As5 Bi1 S2 Te7 [Cm, monoclinic] / HISS / calculated energy band gap 0.72 eV
molybdenum diarsenide (MoAs₂) [C2/m, monoclinic], +2% biaxial strain in the (010) plane / DFT-r2SCAN / calculated energy band gap 0.00 eV; vs measured: unstrained MoAs2 (C2/m): band gap = 0 eV (a metal, no gap)
In4 Ti5 [I4/mmm, tetragonal] / SCAN+rVV10 / calculated energy band gap 0.00 eV
N4 Ti5 [R-3m, rhombohedral], on the lattice of Hf5N4 / v2-sregTM / calculated energy band gap 0.00 eV
Ga2 Mn1 O8 Sb1 [Cmmm, orthorhombic], at 15 GPa / DFT-HSE06 (remark: doubtful) / calculated energy band gap 0.26 eV
C₃H₅N₅ [P2₁/c, monoclinic] / DD-RSH-CAM / calculated energy band gap 7.28 eV
Co1 Mo3 Ni2 Si3 [P3m1, trigonal] / MS-B86bl / calculated energy band gap 0.00 eV
Ag1 Hg2 In1 S2 Se2 [Fmm2, orthorhombic] / DFT-HSE06 / calculated energy band gap 0.68 eV
moissanite-6H (carborundum), +1.5% shear strain between [1-100] and [11-20] / B3PW91 / calculated energy band gap 3.28 eV; vs measured: unstrained SiC (6H, P63mc): band gap = 2.86 eV (300 K)
Li2ZnGeSe4 [I-42m], on the lattice of Li2ZnGeS4 / DFT-PBEsol / calculated energy band gap 1.42 eV; vs measured: unstrained Li2ZnGeSe4 (monoclinic, Pc): band gap = 1.86 eV
C5H8Te3 [C2/c] / r²SCAN+D3(BJ) / calculated energy band gap 1.06 eV
Al3 C1 N1 P2 Si1 [Pm, monoclinic], Pm order with 46% unlike pairs / DFT-PBEsol / calculated energy band gap 0.00 eV
O8 Pb1 Zn7 [P3m1, trigonal] / PBEsol+D3 / calculated energy band gap 1.22 eV
As4 Ga4 In3 Sb3 [R3m, rhombohedral] / DFT-HSE06 / calculated energy band gap 0.00 eV
C₃H₅NTe₂ [P-1, triclinic], at 4 GPa / TASK / calculated energy band gap 1.76 eV
Al1 Cu2 Ti1 [P6₃/mmc, hexagonal] / HSE03 / calculated energy band gap 0.00 eV
H1 La1 Se1 [P-6m2, hexagonal], on the lattice of LuSeH / DFT-PBEsol / calculated energy band gap 1.51 eV
scheelite-type potassium tetraoxotechnetate(VII), -0.8% biaxial strain in the (001) plane / DFT-HSE06 / calculated energy band gap 4.79 eV
TeI4 [I41/amd], +1.2% biaxial strain in the (001) plane / HSE06+D3 (remark: doubtful: the step to a band edge, which was taken from another method's bands, may not hold here) / calculated energy band gap 2.56 eV
Fe1 Mn1 Ni1 Pt3 [P4mm, tetragonal] / WC (remark: not the ground state) / calculated energy band gap 0.00 eV
Ba1 Br1 F1 [P4/nmm, tetragonal], on the lattice of BaFCl / PBE0 / calculated energy band gap 6.58 eV; vs measured: unstrained Ba1 Br1 F1 (P4/nmm): optical gap = 7.6 eV (excitation spectrum threshold)
Al1 Ga1 In2 Se6 [R3m, rhombohedral], -0.75% uniaxial strain along [11-20] / HSE06+D3(BJ) / calculated energy band gap 1.41 eV
Co3 Ge4 Pt1 [C2/m, monoclinic] / DFT (LDA) / calculated energy band gap 0.00 eV
Pb1 Se2 Sr1 [P4/mmm, tetragonal] / DFT-HSE06 / calculated energy band gap 1.31 eV
Zr2Co2Sn [P4/mbm], -1.5% uniaxial strain along [001] / DFT-r2SCAN / calculated energy band gap 0.00 eV
Cr1 Rh1 [Pm-3m, cubic] / PBEsol+DMFT / calculated energy band gap 0.00 eV
K1 O6 Os1 W1 [P312, trigonal] / DFT-HSE06 / calculated energy band gap 1.82 eV
Ni5 Pb1 Si1 [P4/mmm, tetragonal], on the lattice of Ni5GeSi / DFT-HSE06 / calculated energy band gap 0.00 eV
As1 Ga2 In1 P2 [Pmm2, orthorhombic] / r²SCAN50 / calculated energy band gap 3.75 eV
Br6 Rb1 V1 [F-43m, cubic], on the lattice of CsVBr6 / DFT-HSE06 / calculated energy band gap 1.46 eV
Ag2 Co2 Cu1 Ru1 [C2/m, monoclinic] / HSEsol / calculated energy band gap 0.00 eV
Nb3 Sb2 [R-3m, rhombohedral], at 2 GPa / DFT-PBEsol / calculated energy band gap 0.00 eV